Ga6P5As in P3m1 | PBE+D3 | ΔH_f: -0.46 eV/atom
Ca3Ga in Fm-3m, at 4 GPa | LDA | volume per atom: 25.1 A^3/atom
Si3GeSn2 in Imm2, +1% uniaxial strain along [010] | PBEsol | distance from Si to its farthest first-shell neighbor: 2.585 angstrom | mean transverse strain ε_trans: -0.233 %
HfSiO4 in Cmmm, orthorhombic, P = 4.5 GPa | PBEsol | volume per atom: 9.9 A^3/atom [experimental value: HfSiO4 (I41/amd) at ambient pressure: volume 10.73 Å³/atom (diffraction)]
Cu2InScO4 in P-3m1, trigonal, -0.75% (11-20) biaxial strain | PET-OMat-S (machine-learned potential) | volume per atom: 13.5 A^3/atom
WReSe3Te in P3m1, trigonal | PBE+D3(BJ) | volume per atom: 21.0 A^3/atom
InAlAsSb in Pmm2, orthorhombic, uniaxial [001] strain of +3.6% | PBEsol | frequency of the lowest Γ-point optical mode (negative values denote imaginary frequencies): 54.09 cm-1
WRe in Cmmm, +2% biaxial strain in the (100) plane, other dimensions held | EAM (force field) | frequency of the lowest Γ-point optical mode (negative values denote imaginary frequencies): 89.90 cm-1
Mg5S4Te in I4/m, tetragonal | SevenNet-l3i5 (machine-learned potential) | Voigt–Reuss–Hill shear modulus: 37.43 GPa | polycrystalline Young's modulus (Hill): 94.35 GPa | elastic stiffness c11: 115.1 GPa | elastic stiffness c12: 41.76 GPa | elastic stiffness c13: 41.87 GPa | elastic stiffness c33: 109.6 GPa
cubic ReO3, optimized from Pm-3m input geometry | r²SCAN | volume per atom: 13.1 A^3/atom [experimental value: volume 13.02 Å³/atom (diffraction)]
MoAlN in P4/nmm | PET-MAD-S 1.6 (machine-learned potential) | frequency of the lowest Γ-point optical mode (negative values denote imaginary frequencies): 79.91 cm-1
ScInGa2O6 in R3, rhombohedral, +1.5% (0001) biaxial strain | r²SCAN | perpendicular strain ε_⊥ along the (0001) normal: -1.310 %
ScAlO3 in R3c, rhombohedral | r²SCAN | unit cell dimension a: 5.068 angstrom | length of lattice vector c: 13.16 angstrom | mass density: 4.082 g/cc | nearest-neighbor distance averaged over all atoms: 1.910 angstrom | shortest bond length from Al to its first coordination sphere: 1.872 angstrom | distance from Al to its farthest first-shell neighbor: 1.969 angstrom [experimental value: ScAlO3 (perovskite, Pnma): density 4.28 g/cm³]
ScAlAs2 in I41/amd, tetragonal | MACE-MPA-0 (machine-learned potential) | Voigt–Reuss–Hill shear modulus: 34.71 GPa | polycrystalline Young's modulus (Hill): 90.86 GPa | structural energy difference relative to the P4/mmm form: 6.20 meV/atom
MnFe2Ni9 in P4/mmm, tetragonal, +0.75% (001) biaxial strain | RPBE | N(E) within ~0.4 eV of E_F: 0.755 states/eV per atom | electron spin polarization in an energy window around E_F: -38.75 % | highest spin moment of any atom: 3.192 μB
NiAs-type MoN, +1.5% (11-20) biaxial strain | r²SCAN | N(E) within ~0.2 eV of E_F: 0.484 states/eV per atom | avg. Fermi velocity v_F: 6.858 10⁵ m/s | strain energy: 10.29 meV/atom | average in-plane normal stress (+ tensile, − compressive): 10.96 GPa
trigonal Se in P3221, trigonal | PET-MAD-S 1.6 (machine-learned potential) | Voigt–Reuss–Hill shear modulus: 4.49 GPa | polycrystalline Young's modulus (Hill): 11.22 GPa | elastic stiffness c11: 6.04 GPa | elastic stiffness c12: 1.99 GPa | elastic stiffness c13: 6.06 GPa | elastic stiffness c33: 59.15 GPa [experimental value: shear modulus 6.46 GPa (gray), Young's modulus 23.4 GPa (hexagonal, isotropic average from single-crystal elastic constants, ultrasonics), C11 18.6 GPa (trigonal, single crystal, 298 K), C12 6.6 GPa (at room temperature, on a single crystal), C13 25.2 GPa (trigonal, single crystal, 298 K), C33 83.6 GPa (at room temperature, on a single crystal)]
Ti2Ni21B6 in Fm-3m, cubic | PBE | magnetic moment: 0.00 μB/atom
TiTaN in Cmmm, orthorhombic, applied [100]–[001] shear of +3.6% | PBEsol | N(E) within ~0.2 eV of E_F: 0.551 states/eV per atom
SnC8Si in P1, P1 order with 80% unlike pairs | GFN1-xTB (tight binding) | total energy with respect to the Cm-ordered phase: 28.39 meV/atom
TaSbO5 in Cmcm | SevenNet-0 (machine-learned potential) | ΔH_f: -1.96 eV/atom
Co3NiSi4 in R3, rhombohedral, uniaxial [0001] strain of -1.2% | PBE | N(E) within ~0.2 eV of E_F: 0.379 states/eV per atom
MgZnO2 in R-3m, rhombohedral, +1.5% (0001) biaxial strain | PBE0@PBE | calculated min. direct gap: 4.978 eV [experimental value: MgZnO2 (alloy, P63mc): band gap 4.5 eV (film)]
Ru6MoSi6 in P6/mmm, hexagonal | PBEsol (remark: doubtful: it includes the strain energy of another functional's geometry) | ΔH_f: -0.27 eV/atom
anatase (TiO2), uniaxial [110] strain of -2% | GFN1-xTB (tight binding) | strain energy: 2.501 meV/atom | uniaxial stress (tension positive): -3.909 GPa
GdRu2Ge2 in I4/mmm, tetragonal, +1% (001) biaxial strain | PBEsol | perpendicular strain ε_⊥ along the (001) normal: -0.966 %
YLaAl2Si2 in Imm2, orthorhombic | r²SCAN (remark: doubtful: it includes the strain energy of another functional's geometry) | ΔH_f: -0.71 eV/atom
ScSr2VO6 in P4/mmm, tetragonal, P = 2 GPa | PBEsol | calculated VBM–CBM gap: 0.00 eV
NaLi2H3 in P-3m1, +1% uniaxial strain along [11-20] | PBE | strain energy: 0.204 meV/atom | uniaxial stress (tension positive): 0.637 GPa
PtS2, ultrathin sheet | HSE06 | calculated min. direct gap: 2.848 eV
W4S3Se5 in Cm, +3% uniaxial strain along [010], other dimensions held | GFN1-xTB (tight binding) | calculated VBM–CBM gap: 1.42 eV
HfZrS4, ultrathin sheet, biaxially strained in plane by +0.75% | HSE06 | conduction band minimum below the vacuum level: 4.96 eV